LiNbO3-type MgSiO₃, uniaxially strained by +3% along [0001]; HSE06@PBE; theoretical electronic band gap: 6.53 eV; vs observed: unstrained MgSiO3 (enstatite, Pbca): band gap = 8.8 eV (300 K, normal-incidence specular reflectance)
AsSbSTe₂ (space group R3m); r2SCAN+rVV10; theoretical electronic band gap: 0.61 eV
GeTi2O6 (space group C2); DFT (r2SCAN); theoretical electronic band gap: 4.34 eV
TaTi3Si2Ge2 (space group Pmmm), -3% biaxial strain in the (100) plane; DFT (PBEsol); theoretical electronic band gap: 0.00 eV
CaSi₂ (space group Pnma); DFT (PBEsol) (remark: doubtful: the gap is so narrow that the bands may be crossed or inverted); theoretical electronic band gap: 0.11 eV; vs observed: CaSi2 (3-layer polytype, R-3m): band gap = 0 eV (metallic, no gap)
Ba₂BiTaO₆ (space group Pmm2); DFT (PBE); theoretical electronic band gap: 2.07 eV; vs observed: Ba2BiTaO6 (R-3): band gap = 3.2 eV (film, 40 nm, optical absorption)
Cu₂O (space group Pn3̄m), -1.5% biaxial strain parallel to (001); GW (G₀W₀@PBE); theoretical electronic band gap: 1.00 eV; vs observed: unstrained Cu2O (Pn-3m): band gap = 2.17 eV (300 K, direct)
ThRu2Ge2 (space group I4/mmm), +1.6% uniaxial strain along [110], other dimensions held; rev-vdW-DF2; theoretical electronic band gap: 0.00 eV
Pb₂CdSe₃ (space group P3̄m1); DFT (r2SCAN); theoretical electronic band gap: 0.74 eV
TaNbO₅ (space group Pm), P = 4 GPa; LAK; theoretical electronic band gap: 2.72 eV
CoPd₃Ge₂Si₂ (space group Pm); DFT (PBE); theoretical electronic band gap: 0.00 eV
TiSiO₄ (space group F4̄3m); HSEsol; theoretical electronic band gap: 5.84 eV
spinel CdCr₂Se₄; SCAN; theoretical electronic band gap: 0.72 eV; vs observed: band gap = 1.3 eV (spinel, 298 K, approximate)
ZnSiN₂ (space group R3m), -1.5% biaxial strain parallel to (101̄0); hybrid DFT (HSE06); theoretical electronic band gap: 1.95 eV
ordered LiTa₀.₅Nb₀.₅O₃ (space group R3̄), +1% biaxial strain parallel to (0001); PBE0@PBE; theoretical electronic band gap: 5.46 eV
wurtzite MgS (space group P63mc), started as Cmc21; DFT (PBEsol); theoretical electronic band gap: 3.31 eV
Cu2PbSiSe4 (space group I-4); DFT (LDA); theoretical electronic band gap: 0.57 eV
NiPd (space group P3̄m1), uniaxially strained by -2.25% along [11̄00]; DFT (LDA); theoretical electronic band gap: 0.00 eV
Mg3Sb2 (space group P-3m1); DFT (r2SCAN); theoretical electronic band gap: 0.55 eV; vs observed: band gap = 0.82 eV (hexagonal)
La₂Si₂O₇ (space group Fd3̄m), uniaxially strained by -0.8% along [001]; hybrid DFT (HSE06); theoretical electronic band gap: 5.50 eV
ordered Ga₀.₆Al₀.₄P (space group Cm), -3% [100] uniaxial strain, lateral dimensions fixed; WC; theoretical electronic band gap: 1.15 eV
monoclinic Ag₂CO₃; HSE06@PBE; theoretical electronic band gap: 1.82 eV; vs observed: band gap = 2.5 eV (monoclinic)
Pb₂AlTaO₆ (space group P4/mmm); DFT (r2SCAN); theoretical electronic band gap: 1.86 eV
ordered TlAlS₀.₅Se₁.₅ (space group P3m1), -2.4% [11̄00] uniaxial strain, lateral dimensions fixed; hybrid DFT (HSE06); theoretical electronic band gap: 1.29 eV
ordered In₀.₅Ga₀.₅P₀.₅Sb₀.₅ (space group Pmm2), -2.4% biaxial strain parallel to (001); PW91; theoretical electronic band gap: 0.00 eV
Nb3Sn (space group Pm-3m), -0.5% biaxial strain in the (111) plane; PW91; theoretical electronic band gap: 0.00 eV; vs observed: unstrained Nb3Sn (phase not stated): band gap = 0 eV (a metal, no gap)
KLaZr₂O₆ (space group Imm2); DFT (LDA); theoretical electronic band gap: 3.58 eV
Si₃Ge₂Sn (space group P3m1); LAK; theoretical electronic band gap: 0.25 eV
SrAl₂TiO₆ (space group P4/mmm); HSE06+D3(BJ)-ATM; theoretical electronic band gap: 1.28 eV
cubic BaZrO₃ (space group Pm3̄m); PBE0@PBE; theoretical electronic band gap: 5.75 eV; vs observed: band gap = 4.76 eV (cubic perovskite, UV-visible transmittance)
MnPS₃, isolated sheet, +1.5% equibiaxial in-plane strain; HSEsol; theoretical electronic band gap: 1.98 eV
HfFe₆Ge₆ (space group P6/mmm); DFT (PBE); theoretical electronic band gap: 0.00 eV